Computed values

Be₂Rh (I4/mmm, No. 139) / GGA-PBE / volume: 10 Å³/atom
HfMoP (P-62m) / r²SCAN / volume: 16 Å³/atom
PrNi2Ge2 (I4/mmm) / r²SCAN / volume: 17 Å³/atom; vs expt.: volume = 16.77 Å³/atom (diffraction)
BaSrNH (P21/m) / r²SCAN+rVV10 / volume: 21 Å³/atom
AuRbCsF (Cmcm, No. 63) / r²SCAN+rVV10 / volume: 32 Å³/atom
RaThN2 (P63/mmc) / r²SCAN / volume: 20 Å³/atom
TiH₂Se₄ (P2₁, No. 4) / r²SCAN+D4 / volume: 21 Å³/atom
Pt₂MgLiSb₂ (P4̄m2, No. 115) / r²SCAN / volume: 20 Å³/atom
ZnNa₂K₂P₂ (R3̄m, No. 166) / r²SCAN+rVV10 / volume: 29 Å³/atom
PtCoP (P4/nmm, No. 129) / r²SCAN / volume: 13 Å³/atom
BaP₂O₅F₂ (C2, No. 5) / r²SCAN / volume: 17 Å³/atom
CdSb7As (Cm) / r²SCAN+rVV10 / volume: 29 Å³/atom
CuAgBaLi₂Se₃ (Cmcm, No. 63) / r²SCAN / volume: 23 Å³/atom
RuYSiF (P4/nmm, No. 129) / GGA-PBE / volume: 16 Å³/atom
ScZn₂SbO₆ (R3, No. 146) / r²SCAN / volume: 11 Å³/atom
ThPdIn (P-62m) / r²SCAN / volume: 23 Å³/atom
Pt2ZnAl2Si (P-4m2) / GGA-PBE / volume: 17 Å³/atom
PbHg₂Pt₃ (P6/mmm, No. 191) / r²SCAN / volume: 21 Å³/atom
La₂CaB₁₀O₁₉ (C2, No. 5) / r²SCAN / volume: 10 Å³/atom; vs expt.: volume = 10.33 Å³/atom (diffraction)
ThSi₂As₄ (Cccm, No. 66) / r²SCAN / volume: 24 Å³/atom
TlC₂N₃ (Imm2, No. 44) / r²SCAN+rVV10 / volume: 17 Å³/atom
Cd₂YCa₂ (P4/mbm, No. 127) / r²SCAN / volume: 30 Å³/atom
Cu₃Na₂KSb₂ (R3̄m, No. 166) / r²SCAN+rVV10 / volume: 23 Å³/atom
Sr3PbSe (P4/mmm) / r²SCAN+rVV10 / volume: 37 Å³/atom